DFT results

Calculations on magnesium at the gallium position (Mg_Ga) (site 3 of 4) in monoclinic ordered In0.5Ga0.5Se (space group Pm, No. 6) (1 in 8) with PBE+D3(BJ) yield a cell parameter a of 8.363 Å, a lattice parameter b of 3.926 Å, a length of lattice vector c of 13.63 Å, an average distance from the dopant site to its 4 nearest neighbors of 2.609 Å and a ΔV/V (per-atom volumes) of 0.170 %.

Calculations on a 2D sheet of NbSnS4 with PBEsol yield a cell parameter a of 3.490 Å, a lattice parameter b of 6.408 Å and a thickness t measured between outermost atomic centres of 2.893 Å.

With r2SCAN, we obtain for the (11-20) trigonal YLuO3 surface (space group P3m1, No. 156) (5.5 Å film) an average nearest-neighbour interatomic distance of 2.130 Å, a distance between the top and bottom atomic planes of the slab of 4.150 Å and a shortest interatomic distance d_min of 2.045 Å.

With PBEsol, we obtain for the (11-20) rhombohedral RuMo surface (space group R-3m, No. 166) (5.5 Å film) a vacuum work function of 4.10 eV.

Calculations on gallium at the aluminum position (Ga_Al) in rhombohedral ScIn2AlO6 (space group R3, No. 146) (1 in 4) with MACE-MPA-0 (machine-learned potential) yield a substitution energy of 2.80 eV.

Experiment gives GaN (P63mc) an ionisation energy of 7.5 eV (p-type; sum of electron affinity and band gap). With LDA, we obtain for the (10-10) surface of wurtzite GaN (space group P63mc) (8.4 Å film) an E_vac − E_VBM of 6.03 eV.

With r2SCAN, we obtain for a 2D sheet of ZrTaSnSe6 a vacuum work function of 5.45 eV.

In the lab, AlAs (F-43m) shows an electron affinity of 3.5 eV (300 K). With PBE+D4, we obtain for the (110) cubic AlAs surface (12.2 Å film) a conduction band minimum below the vacuum level of 4.29 eV.

Experimentally, PbI2 (P63mc) has an optical gap of 2.58 eV (nanostructure, 3 layers, 3 nm, 4 K, exciton photoluminescence peak wavelength). Calculations on a sheet of 6R-PbI2 (space group R-3m) (4 layers) with r2SCAN+D3(BJ) yield a calculated direct band gap of 2.701 eV.

With LDA, we obtain for the (111) L12 MnNi3 surface (8.1 Å film) a density of electronic states g(E) within roughly 0.2 eV on either side of the Fermi level of 1.530 states/eV per atom, a spin polarization near the Fermi level of -0.56 % and a largest on-site spin moment of 3.238 Bohr magnetons.

Calculations on hexagonal RuIr (space group P-6m2, No. 187) with rVV10 yield a density of electronic states g(E) within roughly 0.2 eV on either side of the Fermi level of 0.965 states/eV per atom and an average vF of 5.110 10⁵ m/s.

With PBE, we obtain for the (101) tetragonal RuNiSi4 surface (space group P4/mmm, No. 123) (12.8 Å film) a surface energy per unit area of 0.98 J m⁻².

With PBEsol, we obtain for mercury at the aluminum position (Hg_Al) in monoclinic AlAsN2O (space group Cc, No. 9) (1 in 6) a net μ_spin per cell of 1 Bohr magnetons and a largest on-site spin moment of 0.235 Bohr magnetons.

Calculations on monoclinic Zn2ZrTiO6 (space group C2/m, No. 12) with PBE yield a ΔHf of -2.43 eV atom⁻¹.

With GLLB-SC, we obtain for a (100) film of Ga2O3 (about 12 Å thick) a calculated direct band gap of 4.602 eV.

Calculations on monoclinic Hf2SnS3Se3 (space group Cm, No. 8) with PET-OMat-S+D3(BJ) (machine-learned potential) (remark: without LO-TO splitting) yield a highest Γ-point phonon frequency of 308 cm^-1.

Calculations on the (010) monoclinic Ba2LaSbO6 surface (space group C2/m, No. 12) (9.1 Å film) with PBEsol yield a conduction band minimum below the vacuum level of 3.02 eV.

With LAK, we obtain for a sheet of Mo4Se7S (space group R3m) (1 layer) (remark: doubtful) an E_vac − E_VBM of 5.49 eV.

With LDA, we obtain for the (100) tetragonal CaPd2Si2 surface (space group I4/mmm, No. 139) (8.3 Å film) (remark: doubtful) a density of electronic states g(E) within roughly 0.2 eV on either side of the Fermi level of 0.593 states/eV per atom.

Calculations on the (101) C16 Zr2Ni surface (4.1 Å film) with PBE yield an average nearest-neighbour interatomic distance of 2.518 Å, a distance between the top and bottom atomic planes of the slab of 2.462 Å and a shortest interatomic distance d_min of 2.445 Å.

Calculations on GaAl3As3Bi (space group R3m) with HSE06 yield a calculated ε(lowest unoccupied) − ε(highest occupied) of 0.161 eV.

When SrBiS2F (P4/nmm) is measured, the optical gap is 1.07 eV (at an unstated temperature, by optical absorption, on a powder). With HSE06@PBE, we obtain for tetragonal SrBiS2F (space group P4/nmm, No. 129) (remark: doubtful: the k-points may have missed a band edge, or a crossing of bands) a calculated E_gap of 1.25 eV.

With PBEsol, we obtain for a neutral Te vacancy in Ge4TeSe3 (space group R3m) (32-atom cell) a calculated ε(lowest unoccupied) − ε(highest occupied) of 0.142 eV.

Calculations on In2PAs (space group R-3m) with LDA yield a density of electronic states g(E) within roughly 0.4 eV on either side of the Fermi level of 0.497 states/eV per atom.

With PBEsol, we obtain for GaAlNP (space group P3m1) (remark: doubtful) a VRH shear modulus G of 50.10 GPa, an E_VRH of 131.7 GPa, a C11 of 178.5 GPa, a C12 of 99.35 GPa, a C13 of 72.19 GPa and a C33 of 222.4 GPa.

Calculations on a 2D sheet of CdCl2-type CdBr2 (1 layer) with PBE+D3(BJ) yield a cleaving energy of 0.20 J m⁻².

With LDA, we obtain for antimony at the magnesium position (Sb_Mg) in periclase (MgO) (1 in 16) (remark: doubtful: it includes the strain energy of another functional's geometry) a substitution energy of 8.97 eV.

Calculations on GeBi2Se4 (space group R3m) with rev-vdW-DF2 yield an electron effective mass m* of 0.27 mₑ.

Calculations on tetragonal TaCo2Ag (space group P4/mmm, No. 123) with SCAN (remark: doubtful: it includes the strain energy of another functional's geometry) yield a ΔHf of 0.23 eV atom⁻¹.

Calculations on the (100) orthorhombic ordered Zr0.5Ti0.5O2 surface (space group Pmma, No. 51) (9.7 Å film) with PBEsol yield a conduction band minimum below the vacuum level of 4.21 eV.

With SevenNet-l3i5 (machine-learned potential), we obtain for neutral interstitial titanium (Ti_i) in trigonal ZrTiBr3Cl3 (space group P31m, No. 157) (24-atom cell, from the pure elements) (remark: doubtful: it includes the strain energy of another functional's geometry) a formation energy E_f of 0.76 eV.

Calculations on a neutral missing silicon atom (v_Si) (site 2 of 2) in orthorhombic Si2CGe (space group Pmc21, No. 26) (32-atom cell) with PBE yield a density of electronic states g(E) within roughly 0.4 eV on either side of the Fermi level of 0.132 states/eV per atom.